First-principles data

When GeAs4Se8 (F-43m) is calculated with r2SCAN+rVV10, the V/N is 25 Å³ per atom. We ran HSE06 hybrid DFT on NaCa2Mg2V3O12 (I41/acd) and found that its V/N is 12 Å³ per atom. We ran HSE06 hybrid DFT on Sc(C2H3O3N2)(OH)F (P21) and found that its V/N is 10 Å³ per atom. We ran r2SCAN meta-GGA on VMnRuOs (F-43m) and found that its V/N is 14 Å³ per atom. When TiV2O7 (P1) is calculated with r2SCAN+U, the V/N is 12 Å³ per atom. We ran r2SCAN meta-GGA on Ag3SO4 (P-3m1) and found that its V/N is 15 Å³ per atom. We ran r2SCAN meta-GGA on KNa2PO4 (Pmn21) and found that its V/N is 14 Å³ per atom. When sodium hexafluorohafnate (P-3m1) is calculated with r2SCAN0, the V/N is 14 Å³ per atom. We ran r2SCAN meta-GGA on Sr3LaO4 (I4/mmm) and found that its V/N is 17 Å³ per atom. We ran r2SCAN+rVV10 on InAsSe3 (Pnma) and found that its V/N is 26 Å³ per atom. When FrMgF3 (Pm-3m) is calculated with HSE06 hybrid DFT, the V/N is 16 Å³ per atom. When LaYW2N6 (Pc) is calculated with r2SCANh, the V/N is 12 Å³ per atom. When cubic Laves phase YCo2 (Fd-3m) (spin polarisation off) is calculated with r2SCAN meta-GGA, the V/N is 15 Å³ per atom. In experiments on YCo2 (Fd-3m), the volume is 15.65 Å³/atom (diffraction). We ran r2SCAN meta-GGA on InSnTaO6 (P42nm) and found that its V/N is 12 Å³ per atom. We ran HSE06 hybrid DFT on Li3Ba2NbN4 (Pnnm) and found that its V/N is 18 Å³ per atom. When Nb2B (Cmcm) is calculated with r2SCAN meta-GGA, the V/N is 14 Å³ per atom.